Computed values

| compound | symmetry | system | experiment | theory | remark | result |
|---|---|---|---|---|---|---|
| MgCr2Cl6 | C2/m, no. 12 | - | - | r2SCAN+rVV10 | - | maximum local spin moment 3.581 μB |
| VPt2S6 | R-3, no. 148 | antiferromagnetic order between adjacent (10-11) planes | - | mBEEF | - | maximum local spin moment 1.302 μB |
| CoAl2TeO8 | Cmmm, no. 65 | - | - | MS1 | - | maximum local spin moment 0.609 μB |
| K4NiO4 | C2/m, no. 12 | antiferromagnetic order between adjacent (110) planes | - | DFT-PBEsol | - | maximum local spin moment 0.889 μB; energy with respect to the ferromagnetically initialized state 29.97 meV per Ni atom |
| RbCrSnSe4 | P1, no. 1 | - | - | DFT-HSE06 | - | maximum local spin moment 3.162 μB |
| Sr2HfNiO6 | P4/mmm, no. 123 | under biaxial strain of -1.5% in the (110) plane | - | DFT-HSE06 | - | maximum local spin moment 0.939 μB |
| C10H24Cu2N4O8 | P-1, no. 2 | - | - | r2SCAN+D3(BJ) | not the ground state | maximum local spin moment 0.639 μB |
| perovskite potassium nickel trifluoride | - | - | ordered moment 2.2 μB (perovskite, for Ni) | PBE0 | - | maximum local spin moment 1.709 μB |
| RuAgF6 | P-31c, no. 163 | P = 10 GPa | - | DFT (LDA) | - | maximum local spin moment 1.814 μB |
| CaSc2FeS6 | R-3 | - | - | DFT-HSE06 | - | maximum local spin moment 2.493 μB |
| MgMnTeO6 | P312, no. 149 | P = 6 GPa | - | DD-r2SCANH | not the ground state | maximum local spin moment 2.884 μB |
| Li14Mn2O9 | P-3, no. 147 | under biaxial strain of +2% in the (0001) plane | - | DFT-r2SCAN | - | maximum local spin moment 3.992 μB; elastic strain energy 3.296 meV atom⁻¹; mean in-plane stress σ∥ (positive = tensile) 2.772 GPa |
| VTe | Cmcm | +2% biaxial strain in the (001) plane, other dimensions held | - | DFT-HSE06 | - | maximum local spin moment 2.455 μB |
| LiLu2RuO6 | C2/m, no. 12 | - | - | DFT-PBEsol | - | maximum local spin moment 1.922 μB |
| Cs2NaVI6 | P-3m1 | +1.5% shear strain between [1-100] and [0001] | - | DFT-r2SCAN | - | maximum local spin moment 2.048 μB; shear stress component 0.016 GPa |
| Cu2MnHfS4 | I-42m, no. 121 | - | - | LC-ωPBE | - | maximum local spin moment 4.474 μB |
| VCuO2 | P63/mmc, no. 194 | lattice parameters set to ScCuO2 values | - | DFT-HSE06 | - | maximum local spin moment 1.891 μB |
| SrNiO2 | Cmcm, no. 63 | - | - | DFT-HSE06 | - | maximum local spin moment 1.701 μB |
| Ni2VPO7 | Cm, no. 8 | all spins aligned parallel | - | N12 | doubtful: the cell isn't fully relaxed | maximum local spin moment 1.506 μB |
| VOF2 | Imm2 | spins parallel | - | HSE06+D3(BJ) | - | maximum local spin moment 1.091 μB |
| MnS6F2 | C2/m, no. 12 | antiferromagnetic order between adjacent (001) planes | - | r2SCAN+rVV10 | - | maximum local spin moment 4.542 μB; energy difference ΔE with respect to the ferromagnetically initialised state -9.16 meV per Mn atom |
| CoPt7 | Fm-3m, no. 225 | - | - | DFT-PBEsol | - | maximum local spin moment 2.071 μB; magnetocrystalline anisotropy energy (positive for an easy axis) 0.000 meV atom⁻¹; MAE density (easy axis if positive) 0.000 MJ/m³; M_orb for the most magnetic atomic species 0.029 μB; Hill-averaged Poisson ratio 0.354; polycrystalline longitudinal sound velocity 4.431 km s⁻¹ |
| SrMnIn3 | Pm-3m, no. 221 | +1% [001] uniaxial strain | - | DFT (LDA) | - | maximum local spin moment 1.994 μB; elastic strain energy 1.274 meV atom⁻¹; uniaxial normal stress (compression negative) 1.594 GPa |
| iron antimonate | I41md, no. 109 | antiferromagnetic order between adjacent (001) planes | - | mBEEF | - | maximum local spin moment 4.103 μB |
| NaBa2Fe2N3 | C2/c | - | - | DFT-r2SCAN | - | maximum local spin moment 2.748 μB |
| CuHgF5 | C2/m, no. 12 | - | - | DFT-HSE06 | - | maximum local spin moment 1.242 μB |
| PbMoF6 | P312, no. 149 | [0001] axis strained by +3%, remaining dimensions unchanged | - | sX-LDA | - | maximum local spin moment 1.808 μB |
| Sr2UCu2S5 | C2/m | - | - | PBEsol+SOC | - | maximum local spin moment 1.612 μB; maximum absolute site-resolved orbital moment m_orb 1.963 μB |
| KMn2Cl7 | Cmmm, no. 65 | - | - | TM | not the ground state | maximum local spin moment 3.688 μB |
| Sr2MnBr6 | R-3, no. 148 | lattice parameters set to Ca2MnBr6 values | - | vdW-DF-C09 | - | maximum local spin moment 4.571 μB |
| γ-MnO2 | C2/m | - | MnO2 (P42/mnm): ordered moment 2.34 μB (for Mn) | PBEsol+SOC | not the ground state | maximum local spin moment 2.744 μB; maximum absolute site-resolved orbital moment m_orb 0.019 μB |
| CsTmS2 | R-3m | +2% biaxial strain in the (0001) plane | - | AM05 | - | maximum local spin moment 1.621 μB |